DFT results

Crystal; Symmetry; Case; measured; Functional; Calculated band gap [eV]
orthorhombic TiTaGe₂Si₂; F222; -2.25% [100] uniaxial strain; -; r2SCAN+rVV10; 0.00
GaAlO3; R3; -; GaAlO3 (alloy, R-3c): band gap 6.45 eV (film, XPS energy-loss onset); GLLB-SC; 6.21
GaSc5N6; Cm; -; -; GGA-PBEsol; 0.96
monoclinic Cd₄SiS₆; Cc; under +5.4% shear between [010] and [100]; unstrained Cd4SiS6 (monoclinic, Cc): band gap 2.75 eV; HSE06+D3(BJ); 2.60
r-boron nitride; R3m; -; optical gap 5.95 eV (3-layer polytype, 8 K, micro-photoluminescence); PBEsol0; 6.04
orthorhombic ordered InTe₀.₅S₀.₅; Fmmm; -0.8% [001] uniaxial strain; -; GGA-PBEsol; 0.00
wurtzite aluminum antimonide; P6₃mc; under +4.5% shear between [11-20] and [0001]; unstrained AlSb (F-43m): band gap 1.63 eV (300 K, bulk); GW (G₀W₀@PBE); 1.35
cubic NaMg₄Sc; F-43m; +2.4% [111] uniaxial strain; -; GGA-PBE; 0.00
alpha-gallium phosphate; -; -; band gap 7.1 eV; GGA-PBE; 4.43
YAl2; Fd-3m; +1.5% biaxial strain in the (001) plane, other dimensions held; unstrained YAl2 (Fd-3m): band gap 0 eV (a metal, no gap); GGA-PBEsol; 0.00
WMnCo2P2; Pmn21; +3% biaxial strain in the (100) plane, other dimensions held; -; GGA-PBEsol; 0.00
Cd2ZnTe3; Imm2; +1.5% uniaxial strain along [001], other dimensions held; -; GGA-PBEsol; 0.70